DFT results

CuNbO3 (C2/m, No. 12), -2% (001) biaxial strain; HSE06; cell volume per atom 13.6 A^3/atom [experiment: unstrained CuNbO3 (C2/m): volume = 13.54 Å³/atom (diffraction)]
Y4MgZn (P4/mmm); r²SCAN; E_form -0.15 eV atom⁻¹
TiCoIrSn (I-4m2, No. 119); AM05; E_form -0.49 eV atom⁻¹
Na2SnGeCl6 (R3), -1.5% uniaxial strain along [1-100]; HSE06; calculated lowest direct band-gap energy E_dir 4.710 eV
M-YTaO4 (C2/c, No. 15), uniaxially strained by +2% along [100]; PBEsol; calculated electronic band gap 4.11 eV [experiment: unstrained YTaO4 (C2/c): band gap = 5.0 eV (transmittance)]
LaFe2Si (R-3m, No. 166); PBEsol (remark: without LO-TO splitting); maximum zone-center phonon frequency (no LO-TO splitting) 419 1/cm
ordered In0.2Al0.8P0.4Sb0.6 (R3m, No. 160), using the InAl4P2As3 cell parameters; r²SCAN+D3(BJ)-ATM; average DOS within approximately ±0.2 eV of the Fermi level 0.070 states/eV per atom
Ti2MoSi (Ama2, No. 40); HSE06; average DOS within approximately ±0.2 eV of the Fermi level 0.730 states/eV per atom